The neutral O vacancy (next to 1 Be) in trigonal BeO2Zn (P3m1) (36-atom cell, μ_i = μ_i(pure element)) was studied in LDA (remark: doubtful: it includes the strain energy of another functional's geometry), where its formation energy equals 4.09 eV.

monoclinic Cd2Mg3Te6Zn (Cm) was studied in GLLB-SC, where its electron effective mass equals 0.14 m_e.

Within HSE06@PBE, GaInO3 II(10-10) surface (thickness t = 11.5 Å) is found to have a calculated band gap of 2.60 eV. In the lab, bulk GaInO3 (β-Ga2O3 type, C2/m) shows a band gap of 3.3 eV (approximate).

orthorhombic C3Ta2V(001) surface (Immm) (thickness t = 13.7 Å) was studied in LDA, where its work function equals 4.36 eV.

Within PBE, Sb incorporated on the Si sublattice (5-fold site) in monoclinic CaIn2Si2 (P2) (substitution level 1/12) is found to have a density of states within about 0.4 eV of the Fermi level of 0.199 states/eV per atom.

Within PBEsol, Ga substituting for Al (next to 4 Pt) in Pt3CuAl8 (Cmmm) (1 in 16) is found to have a density of states within about 0.4 eV of the Fermi level of 0.365 states/eV per atom.

Within PBE, cubic HgTe(110) surface (F-43m) (thickness t = 11.5 Å) is found to have an electron affinity of 4.39 eV. Measurements on HgTe (F-43m) find an electron affinity of 5.5 eV.

MnCoS2 (R-3m) was studied in PET-OMat-S (machine-learned potential), where its volume equals 14.8 Å³/atom.

Ga4AlP3Sb2 (Cm) was studied in PET-OMAD-S+D3(BJ) (machine-learned potential), where its shear modulus (Hill average) equals 36.19 GPa, its Young's modulus (Hill average) equals 92.67 GPa and its highest zone-centre vibration of the computed cell equals 431.7 cm⁻¹.

ε-TiH2 (I4/mmm) was studied in r2SCAN, where its lattice constant a equals 3.200 Å and its lattice constant c equals 4.173 Å. Experimentally, it has a = 3.2, c = 4.27 Å (80 K).

Ag incorporated on the Li sublattice in beta-AlLi (Fd-3m) (substitution level 1/16) was studied in PET-MAD-S 1.6 (machine-learned potential), where its substitution energy equals 0.68 eV.

Si incorporated on the P sublattice in tetragonal AlBP2 (P-4m2) (substitution level 1/16) was studied in PBEsol, where its substitution energy equals 1.41 eV.

Within LDA, Cd substituting for Al (next to 2 Ir and 6 Rh) in IrRh2Al3 (C2/m) (1 in 12) (remark: doubtful) is found to have a substitution energy of 2.17 eV.

4H-C was studied in r2SCAN, where its lattice constant a equals 2.512 Å, its lattice constant c equals 8.287 Å, its density equals 3.523 g/cm³, its mean distance to the nearest neighbour equals 1.540 Å and its shortest distance between two atoms other than H equals 1.540 Å. In the lab, C (phase not stated) shows a density of 3.5 g/cm³ (293 K, higher of two allotrope values).

A 2D form of BiSbSc2Se2Te4 was studied in PBE, where its energy of mixing from BiSb3Se2Te4 and BiSc3Se2Te4 as such sheets equals 4.861 meV/atom.

Within PBE, the (11-20) surface of TaNbN2 (P-6m2) (5.8 Å film) is found to have a density of states within about 0.2 eV of the Fermi level of 0.522 states/eV per atom.